rock-salt RbF [Fm-3m] by vdW-DF-cx -> formation energy -2.8 eV per atom; vs expt.: formation enthalpy = -132.8 kcal/mol (298 K)
Heusler Ru2HfSn [Fm-3m], on the r2SCAN structure by RPA (remark: from white Sn) -> formation energy -0.7 eV per atom
anatase TiO2 by optB86b-vdW -> formation energy -3.2 eV per atom; vs expt.: formation enthalpy = -224.6 kcal/mol, or -3.247 eV/atom (anatase, 298 K)
Bi4GeTe7 [P-3m1] by BEEF-vdW -> formation energy -0.2 eV per atom; vs expt.: formation enthalpy = -191 kJ/mol
hexagonal CrH [P6_3/mmc] by r²SCANh -> formation energy 0.0 eV per atom; vs expt.: formation enthalpy = -6 kJ/mol, or -0.031 eV/atom (298 to 423 K)
RhPb [P6/mmm] by B3LYP -> formation energy -0.3 eV per atom; vs expt.: formation enthalpy = -33 kJ/mol, or -0.171 eV/atom (high-temperature direct synthesis calorimetry)
Pd2In3 [P-3m1] by vdW-DF-cx -> formation energy -0.5 eV per atom; vs expt.: formation enthalpy = -285 kJ/mol (at 300 K, by direct drop calorimetry)
B2 HfRu by r²SCAN -> formation energy -0.9 eV per atom; vs expt.: formation enthalpy = -183.6 kJ/mol (calorimetry)